{"formula": "rhombohedral SiC", "sg": "R-3m, #166", "case": "+1.6% uniaxial strain along [11-20]", "xc": "DFT-PBE", "lowest optical-branch frequency at the BZ center (negative for an imaginary mode) [1/cm]": 197.7}
{"formula": "KSn2I5", "sg": "I4/mcm", "xc": "DFT-r2SCAN", "lattice parameter along the a axis [Å]": 9.000, "length of lattice vector c [Å]": 15.86, "crystal density [g/cc]": 4.712, "average nearest-neighbor distance ⟨dNN⟩ [Å]": 3.107}
{"formula": "trigonal MgSnN2", "sg": "P3m1, #156", "xc": "HSE03", "calculated smallest valence-to-conduction band gap at the same k-point [eV]": 0.431, "observed": "MgSnN2 (alloy, Fm-3m): band gap 2.3 eV"}
{"formula": "GeSiCSn", "sg": "Pmn21", "case": "+1% uniaxial strain along [001]", "xc": "DFT-PBEsol", "lattice parameter along the a axis [Å]": 3.719, "cell length b [Å]": 7.376, "length of lattice vector c [Å]": 5.324, "crystal density [g/cc]": 5.264, "average nearest-neighbor distance ⟨dNN⟩ [Å]": 2.082, "shortest C–neighbor distance in the first coordination shell [Å]": 1.881}
{"formula": "wurtzite CdS", "xc": "DFT-PBEsol", "remark": "without LO-TO splitting", "ω_max(Γ) [1/cm]": 296, "observed": "CdS (F-43m): highest zone-centre phonon 246 cm⁻¹ (film, 4.1 nm, 100 K, in situ resonant Raman)"}
{"formula": "orthorhombic ordered AlP0.25As0.75", "sg": "Pmm2, #25", "case": "+2.25% biaxial strain in the (001) plane", "xc": "DFT-PBEsol", "me* [m0]": 0.34}
{"formula": "monoclinic In6Se7", "sg": "P21/m, #11", "xc": "PET-MAD-S 1.6 (machine-learned potential)", "ΔEf [eV/atom]": -0.64}
{"formula": "ZrSSe", "case": "sheet", "xc": "HSE06+SOC", "calculated energy gap [eV]": 1.31}
{"formula": "zinc-blende AlP", "sg": "F-43m", "xc": "GW (G0W0 from PBE)", "calculated energy gap [eV]": 2.36, "observed": "band gap 2.41 eV (zincblende, 300 K, indirect)"}
{"formula": "SnGeSi2O8", "sg": "C2", "xc": "HSE06@PBE", "calculated energy gap [eV]": 5.28}
{"formula": "ordered InSe0.5S0.5", "case": "sheet, +0.5% biaxial strain in its plane", "xc": "PBE+D4", "mh* (harmonic average over directions) [m0]": 4.059, "strain-induced change in total energy [meV per atom]": 0.354, "mean normal membrane stress (tension positive) [N/m]": 0.363}
{"formula": "MnPTe3", "case": "sheet", "xc": "rSCAN", "remark": "doubtful", "E_vac − EF [eV]": 4.35}
{"formula": "HfN", "sg": "P63/mmc", "case": "started as P63/mmc", "xc": "DFT-r2SCAN", "calculated energy gap [eV]": 0.00, "observed": "HfN (Fm-3m): band gap 0 eV (a metal, no gap)"}
{"formula": "tetragonal LaCuOSe", "sg": "P4/nmm, #129", "xc": "DFT (LDA)", "calculated energy gap [eV]": 1.40, "observed": "band gap 2.8 eV (direct)"}
{"formula": "monoclinic InGaAl2O6", "sg": "Cm, #8", "xc": "DFT (LDA)", "mean atomic volume [Å^3/atom]": 10.1}
{"formula": "orthorhombic MnFe2NiB2", "sg": "Fmm2, #42", "xc": "PET-OMat-S (machine-learned potential)", "ΔEf [eV/atom]": -0.29}
{"formula": "orthorhombic ordered Ga0.5Al0.5As", "sg": "C222, #21", "xc": "GLLB-SC", "calculated energy gap [eV]": 1.74}
{"formula": "Ge4SSe2Te", "sg": "Pm", "xc": "rev-vdW-DF2", "shortest S–neighbor distance in the first coordination shell [Å]": 2.408, "maximum first-shell S–neighbour separation r_max [Å]": 2.518}
{"formula": "rhombohedral ZrRuN2", "sg": "R-3m, #166", "xc": "PET-OMat-S (machine-learned potential)", "mean atomic volume [Å^3/atom]": 10.7}
{"formula": "hexagonal CeIr5", "sg": "P6/mmm, #191", "case": "at 5 GPa", "xc": "DFT-r2SCAN", "electronic density of states near the Fermi level (within about 0.2 eV) [states/eV per atom]": 1.099}
{"formula": "orthorhombic RbBaI3", "sg": "Pnma, #62", "xc": "B3LYP", "calculated energy gap [eV]": 5.03}
{"formula": "wurtzite InAs", "sg": "P63mc, #186", "xc": "PET-OMAD-S (machine-learned potential)", "shear modulus (VRH average) [GPa]": 24.30, "VRH Young's modulus [GPa]": 63.13, "elastic stiffness constant C11 [GPa]": 86.46, "elastic stiffness constant C12 [GPa]": 39.99, "elastic stiffness constant C13 [GPa]": 29.87, "elastic stiffness constant C33 [GPa]": 98.68, "observed": "InAs (F-43m): shear modulus 30.5 GPa (isotropic average), Young's modulus 74 GPa"}
{"formula": "InGaSeTe", "sg": "P-6m2", "case": "+1.2% uniaxial strain along [11-20]", "xc": "PBE+D3(BJ)", "mean atomic volume [Å^3/atom]": 29.8}
{"formula": "In3P2Sb", "sg": "P3m1", "xc": "DFT-PBEsol", "remark": "without LO-TO splitting", "ω_max(Γ) [1/cm]": 309, "observed": "In3P2Sb (alloy, F-43m): highest zone-centre phonon 295 cm⁻¹ (film, room-temperature Raman scattering)"}
{"formula": "tetragonal Y2AuO4", "sg": "I4/mmm, #139", "xc": "MACE-MPA-0 (machine-learned potential)", "ΔEf [eV/atom]": -2.51}
{"formula": "Hf2TiC3", "sg": "P-3m1", "xc": "DFT-PBE", "electronic density of states near the Fermi level (within about 0.2 eV) [states/eV per atom]": 0.146}
{"formula": "CdAs2", "sg": "I4122", "case": "+3% biaxial strain in the (001) plane, other dimensions held", "xc": "DFT-PBEsol", "strain-induced change in total energy [meV per atom]": 11.26, "average in-plane stress (σxx + σyy)/2 (tensile > 0) [GPa]": 2.369}
{"formula": "rhombohedral In3Ga2AsSb4", "sg": "R3m, #160", "case": "-2.4% biaxial strain in the (0001) plane, other dimensions held", "xc": "MACE-MPA-0 (machine-learned potential)", "strain-induced change in total energy [meV per atom]": 13.09, "average in-plane stress (σxx + σyy)/2 (tensile > 0) [GPa]": -2.793}
{"formula": "cubic CuS", "sg": "F-43m, #216", "xc": "DFT-r2SCAN", "electronic density of states near the Fermi level (within about 0.2 eV) [states/eV per atom]": 0.800, "Fermi velocity averaged over the Fermi surface [10⁵ m/s]": 5.019}
{"formula": "monoclinic ordered GeS0.375Se0.625", "sg": "C2/m, #12", "xc": "DFT-PBE", "mean atomic volume [Å^3/atom]": 21.6}
{"formula": "trigonal MgGe3Zn2O6", "sg": "P3m1, #156", "xc": "rVV10", "ΔEf [eV/atom]": -1.42}
{"formula": "orthorhombic MgGa2As2", "sg": "Cmmm, #65", "case": "on the lattice of CdGa2As2", "xc": "DFT (LDA)", "average nearest-neighbor distance ⟨dNN⟩ [Å]": 2.580, "Mg-site bond length averaged over the 6 nearest neighbours [Å]": 2.765}